formula, space group, system, method, theoretical width of the largest electronic gap close to EF [eV], theoretical occupied-unoccupied gap [eV], experiment
ZrSn2S6, -, free-standing 2D crystal, PBE0@PBE, 2.697, 2.697, -
MoSTe, Cm, "V substituting for Mo (site 1 of 3), 1 in 9", PBE+D3(BJ), 0.566, 0.000, -
ZnSiN2, R3m, "S substituting for N (next to 1 Si), 1 in 14", DFT-PBE, 0.385, 0.000, -
gamma-silicon nitride, "Fd-3m, cubic", -, PBE+D3, 3.292, 3.292, "band gap = 4.8 eV (cubic spinel, powder, soft X-ray absorption and emission spectroscopy)"